Calculated properties

HSE06 hybrid DFT run on Ge (germanium) (R-3m, no. 166), neutral interstitial oxygen atom, under +1.6% of biaxial strain in the (111) plane, 32-atom cell finished: theoretical gap between filled and empty levels = 0.061 eV
r2SCAN meta-GGA run on GaAlSb2 (R3m, no. 160), zinc on the aluminum site, 1 in 7 finished: theoretical widest gap near the Fermi level = 0.613 eV, theoretical gap between filled and empty levels = 0.000 eV
HSE06 hybrid DFT run on Cd2Zn2Te3Se (Fmm2, no. 42) finished: theoretical band gap = 1.51 eV
optB88-vdW run on Ga2SeS (P3m1, no. 156), nanosheet, 2 layers finished: ionization potential = 5.76 eV
r2SCAN meta-GGA run on Fe5Ni2 (C2/m), (100) surface, 4.1 Å film finished: work function = 4.59 eV
DFT (PBEsol) run on Heusler FeCo2In (Fm-3m, no. 225) finished: lattice constant a = 5.883 Å, density = 9.414 g/cm³, mean distance to the nearest neighbour = 2.547 Å, shortest distance between two atoms = 2.547 Å [observed: a = 5.716 Å (diffraction)]
AM05 run on PtPdSi (I-4m2, no. 119), neutral palladium antisite on the platinum site, 24-atom cell, from the pure elements (remark: doubtful: it includes the strain energy of another functional's geometry) finished: formation energy = 0.17 eV
PBE+D3(BJ) run on α-AgF2 (Pbca) finished: density of states within about 0.4 eV of the Fermi level = 0.548 states/eV per atom
EAM (force field) run on Ag (silver), (110) surface plane, 8.6 Å film finished: surface energy = 0.76 J/m2 [observed: Ag (Fm-3m): mean surface energy 1.14 J/m² (crystal-vapor)]
DFT (PBE) run on GaAlN2 (P3m1), (11-20) surface, 7.9 Å film finished: electron affinity = 3.64 eV
PBE+D3(BJ) run on SnBi, slab model of the (001) surface, about 10 Å thick, with Zn for the outermost Sn finished: work function = 3.95 eV
GFN1-xTB (tight binding) run on GeSi2N4 (Pm, no. 6) finished: theoretical band gap = 3.73 eV
DFT (PBEsol) run on ScAlO3 (R3c), (11-20) surface, 10.1 Å film finished: theoretical smallest direct gap = 3.898 eV
PET-OMat-S (machine-learned potential) run on HfW2CrN2 (P4mm, no. 99) finished: lowest optical phonon at the zone centre (negative if imaginary) = 106.6 cm⁻¹
PBE+D3(BJ) run on In2AlPSb2 (Cm, no. 8) finished: hole mass (harmonic mean over directions) = 0.083 m_e
DFT (PBE) run on NbPS(001) (Immm, no. 71), 6.0 Å film finished: surface energy = 1.31 J/m2
revPBE+D3(BJ) run on LaOI (lanthanum oxyiodide) (P4/nmm, no. 129), nanosheet, 2 layers finished: electron affinity = 3.06 eV
HSE06+D3(BJ) run on Sn2GeSiO8 (Cmmm) finished: theoretical widest gap near the Fermi level = 2.916 eV, theoretical gap between filled and empty levels = 2.916 eV
PW91 run on SiS2 (silicon disulfide) (Pa-3, no. 205), (001) surface plane, 8.5 Å film (remark: doubtful: the cells may differ in a second way, such as a distortion that only some of them made, so their differences needn't come from the stated change) finished: ionization potential = 5.18 eV
SevenNet-l3i5 (machine-learned potential) run on YNbO4 (yttrium niobate) (P2/c, no. 13), neutral missing oxygen atom (4-fold site), 24-atom cell, from the pure elements finished: formation energy = 5.74 eV
PBE+D3 run on MgCdZn2O4(010) (Amm2, no. 38), 11.8 Å film finished: work function = 5.47 eV
r2SCAN meta-GGA run on AlBN2 (P3m1), (11-20) surface, 7.1 Å film finished: theoretical smallest direct gap = 2.975 eV
DFT (PBE) run on Pb3SiGe2C6 (P31m, no. 157) finished: bulk modulus = 122 GPa
HSE06 hybrid DFT run on SnGe2Si5 (R3m, no. 160) finished: theoretical widest gap near the Fermi level = 0.661 eV, theoretical gap between filled and empty levels = 0.661 eV